LDA predicts that Co₄PdPtNi₆ (space group P3m1) (SL with (m, n) = (1, 1)) (remark: doubtful: it includes the strain energy of another functional's geometry) has an E_form of 0.09 eV/atom.
PBEsol predicts that HfInN₂ (space group P4/mmm) (SL with (m, n) = (3, 3)) has an E_form of -0.80 eV/atom.
PBEsol predicts that Ta₂Rh₂CuAu (space group P4mm) (SL with (m, n) = (2, 2)) has an E_form of -0.32 eV/atom.
PBEsol gives ordered Ta₀.₅Nb₀.₅Pd₃ (space group P2₁/m) (SL with (m, n) = (2, 2)) an E_form of -0.48 eV/atom.
PBEsol predicts that Na₂SrSeS (space group P3m1) (SL with (m, n) = (3, 3)) has an E_form of -1.46 eV/atom.
HSE06 gives CuPtAl₃ (space group P2/c) (SL with (m, n) = (2, 2)) an E_form of -0.69 eV/atom.
PET-MAD-S 1.6 (machine-learned potential) predicts that YTaIr₂Sb₂ (space group Pmn2₁) has an E_form of -0.84 eV/atom.
SG4 gives rock-salt InSe (space group Fm-3m) an E_form of -0.42 eV/atom. Experimentally, InSe (phase not stated) has a formation enthalpy of -28.2 kcal/mol, or -0.611 eV/atom (298 K, combustion calorimetry).
PBEsol predicts that ordered Ta₀.₅Nb₀.₅RuCoPt (space group Pmmm) (SL with (m, n) = (2, 2)) has an E_form of -0.42 eV/atom.
OFR2 gives LaNiCuSi₂ (space group P4/nmm) (remark: doubtful: it includes the strain energy of another functional's geometry) an E_form of -0.71 eV/atom.
SCAN predicts that rutile-type ruthenium(IV) oxide has an E_form of -1.24 eV/atom. Experimentally, RuO2 (P42/mnm) has a formation enthalpy of -305.1 kJ/mol (298 K, Kubaschewski thermochemical tables).
BEEF-vdW predicts that PdPt₂NiSiGe (space group P3m1) (SL with (m, n) = (1, 1)) (remark: doubtful: it includes the strain energy of another functional's geometry) has an E_form of -0.42 eV/atom.
PBEsol predicts that LiSmSe2 (space group R-3m) has an E_form of -1.55 eV/atom.
OFR2 gives HgGeBiSb (space group P-4) (SL with (m, n) = (2, 2)) (remark: doubtful: it includes the strain energy of another functional's geometry) an E_form of 0.15 eV/atom.
RPA@r²SCAN predicts that NiTi (space group P2₁/m) (remark: doubtful: it includes the strain energy of another functional's geometry) has an E_form of -0.35 eV/atom. Experimentally, NiTi (phase not stated) has a formation enthalpy of -66.53 kJ/mol (298 K).
PBEsol gives ScGaNb2O8 (space group P-1) (2 + 2 superlattice) an E_form of -2.81 eV/atom.
PBEsol predicts that TiAu₂ (space group I4/mmm) has an E_form of -0.48 eV/atom.
r²SCAN+D3(BJ) predicts that ordered PtTe₀.₅Se₀.₅S (space group P3m1) (SL with (m, n) = (2, 2)) has an E_form of -0.43 eV/atom.
PBEsol gives Nb₃Si (space group Pmmn) an E_form of -0.25 eV/atom.
r2SCAN gives PtAg5 (space group P4/mmm) an E_form of -0.01 eV/atom.
RPA@r²SCAN gives ZrGeO4 (space group Cmmm) an E_form of -2.65 eV/atom.
PBEsol predicts that chromium phosphide (space group P6₃/mmc) has an E_form of -0.60 eV/atom. As measured, CrP (Pnma) has a formation enthalpy of -124 kJ/mol (give or take 0.044, at 298 K, by chemical transport).
PBEsol gives ordered Nb₂Te₂Se₀.₅S₀.₅ (space group P2/m) (SL with (m, n) = (2, 2)) an E_form of -0.67 eV/atom.
r2SCAN gives YLuTa₂N₄ (space group P-6m2) (SL with (m, n) = (2, 2)) an E_form of -1.71 eV/atom.
mBEEF gives NbMoWAl (space group P4/mmm) (SL with (m, n) = (1, 1)) (remark: doubtful: it includes the strain energy of another functional's geometry) an E_form of -0.01 eV/atom.
LDA gives MgZnC (space group F-43m) (SL with (m, n) = (1, 1)) an E_form of 0.33 eV/atom.
PBEsol predicts that YSiGe (space group I-4m2) (SL with (m, n) = (1, 1)) has an E_form of -0.60 eV/atom.
PBEsol gives SnPbMg2Se2Te2 (space group P3m1) (1 + 1 superlattice) an E_form of -0.62 eV/atom.
BLYP gives YBiO₃ (space group P3m1) (SL with (m, n) = (1, 1)) an E_form of -2.51 eV/atom.
TM predicts that Ba2AgIrS4 (space group C2/m) (1 + 1 superlattice) (remark: doubtful: it includes the strain energy of another functional's geometry) has an E_form of -1.07 eV/atom.
PBEsol predicts that CuAuNiSn2 (space group P3m1) has an E_form of -0.13 eV/atom.
r2SCAN predicts that ordered Ta₀.₅Nb₀.₅As₂ (space group P2/c) (SL with (m, n) = (2, 2)) has an E_form of -0.58 eV/atom.